DFT results

Q: What does HSE06@PBE give for NaLiNb2O6 [R3]?
A: The calculated lowest direct bandgap is 5.159 eV.

Task: estimate the r2SCAN meta-GGA result for Ta2S5 [I4/mmm].
Answer: N(E) within ~0.2 eV of E_F 0.412 states/eV per atom

Q: What does optB88-vdW give for Pb4Sn2P2O13 [Imm2]?
A: The effective mass of electrons is 0.27 m_0.

Task: estimate the r2SCAN meta-GGA result for NbVSi2 [Pmmm].
Answer: N(E) within ~0.2 eV of E_F 0.605 states/eV per atom

Task: estimate the rev-vdW-DF2 result for Nb3MoSe8 [Pmm2] ((010)-plane biaxial strain: +3%, cell clamped out of plane) (remark: doubtful: the k-mesh, or the interpolation on it, may be too coarse).
Answer: N(E) within ~0.4 eV of E_F 0.635 states/eV per atom

Q: What does DFT (PBEsol) give for NiAl3 [R-3m]?
A: The cell parameter a is 2.817 Å, the lattice parameter c is 24.82 Å, the ρ_calc is 4.080 g cm⁻³ and the nearest-neighbor distance averaged over all atoms is 2.536 Å.
Experimentally, NiAl3 (ε, Pnma) has a density of 3.95 g/cm³.

Q: What does r2SCAN+rVV10 give for a sheet of PbSnO2?
A: The calculated lowest direct bandgap is 2.896 eV.

Task: estimate the DFT-LDA result for LiCuPbN2 [P-4m2] (P = 4 GPa) (remark: doubtful).
Answer: N(E) within ~0.2 eV of E_F 0.106 states/eV per atom

Q: What does DFT-LDA give for NiSi [Pmmn] (+2.4% uniaxial strain along [010], other dimensions held)?
A: The calculated energy gap is 0.00 eV.
As measured, unstrained NiSi (Pnma) has a band gap of 0 eV (a metal, no gap).

Q: What does PBE+D3(BJ) give for HfTiBr5Cl3 [P1] (under biaxial strain of +3% in the (001) plane) (remark: doubtful)?
A: The hole conductivity effective mass (directional harmonic mean) is 1.665 m_0.

Task: estimate the DFT (PBEsol) result for YScAlN3 [Cm] (+1% uniaxial strain along [010]) (remark: doubtful).
Answer: effective mass of electrons 0.29 m_0

Task: estimate the DFT (PBEsol) result for InGaAlP3 [P3m1] (on the lattice of InGaAlAs3).
Answer: effective mass of electrons 0.06 m_0